Within r2SCAN, Tl3NaSe4 in I422 is found to have a clamped-ion dielectric permittivity ε(∞) of 9.95.

TlAsO4 in I-4 was studied in r2SCAN, where its average volume per atom equals 17 Å³/atom.

CuYCl in P-3m1 was studied in optB86b-vdW, where its formation energy equals -1.2 eV atom⁻¹.

Sn3Au2CuSb3 in R3m was studied in r2SCAN, where its net magnetic moment μ equals 0.0 μB per atom.

Be(CN)2 in P-43m was studied in a learned potential, at 300 K with vibrations, on a structure that the potential relaxed and DFT didn't, where its volume at 300 K from a machine-learned potential including vibrational effects equals 15.17 Å³/atom.

NaTe2O6 in C2/m was studied in r2SCAN, where its density equals 4.47 g/cm³, its decomposition energy ΔEd (compound minus competing phases) equals 57 meV/atom and its cohesive energy equals 3.69 eV atom⁻¹.

Within r2SCAN, NiSi4 in R-3m is found to have a formation energy of -0.1 eV atom⁻¹.

V3CAs in Cmcm (pH: 7) was studied in a Pourbaix diagram (r2SCAN, with tabulated energies of ions and oxides), where its aqueous decomposition free energy ΔG_pbx at 1.23 V and pH 7 equals 5.91 eV atom⁻¹, its atomic fraction lost to dissolution or gas evolution at pH 7 and 1.23 V (excluding O and H) equals 100 % and its PBR based on oxygen-containing solid products (pH 7, 1.23 V) equals 0.0.

Within r2SCAN+rVV10, SnZrCs2Te4 in C2/c is found to have a static k value of 15.

Within r2SCAN, Pd2V in Immm is found to have a chroma C* of 2, a lightness L* of 83, an a* of -2, a b* of -1, a minimum principal-axis plasma energy ħω_p,min of 3.23 eV and an α_sol (flat surface) of 37 %.

Bi4Pd4Zr3 in Amm2 was studied in r2SCAN with spin-orbit coupling, where its r²SCAN band gap including spin–orbit coupling equals 0.35 eV.

GaB2P3O12 in I-4 was studied in r2SCAN, where its computed E_gap equals 5.5 eV.